Tl2HgGeSe4 (I-42m): theory against experiment

### Density
| source | value | notes |
|---|---|---|
| measured | 7.716 g/cm³ | tetragonal, calculated from X-ray cell |
| r2SCAN+rVV10 | 7.66 g/cm³ | calculated |
| r2SCAN | 7.39 g/cm³ | calculated |

### Band gap
| source | value | notes |
|---|---|---|
| measured | 1.28 eV | tetragonal I-42m, 300 K, optical absorption |
| HSE06 | 1.17 eV | calculated |
| HSE06 with spin-orbit coupling | 0.95 eV | calculated |
| DD-RSH-CAM with spin-orbit coupling | 1.04 eV | calculated |
| r2SCAN | 1.10 eV | calculated |
| r2SCAN+rVV10 | 0.88 eV | calculated |